DFT results

pyrophanite (MnTiO3) (R-3) | r2SCAN | spin magnetic moment of Mn: 4.06 Bohr magnetons [measured: ordered moment 4.55 μB (trigonal, for Mn, 4.2 K)]
MnB4 (P21/c) | RPBE | spin magnetic moment of Mn: 0.00 Bohr magnetons
2-MnP4 | HSEsol | spin magnetic moment of Mn: 0.00 Bohr magnetons
spinel MnCr2S4 (Fd-3m, cubic) | r²SCANh | spin magnetic moment of Mn: 4.25 Bohr magnetons | spin magnetic moment of Cr: 2.92 Bohr magnetons [measured: ordered moment 4.7 μB (for Mn, at 4.2 K, by neutron diffraction), ordered moment 3 μB (powder, for Cr, 4.2 K, neutron diffraction)]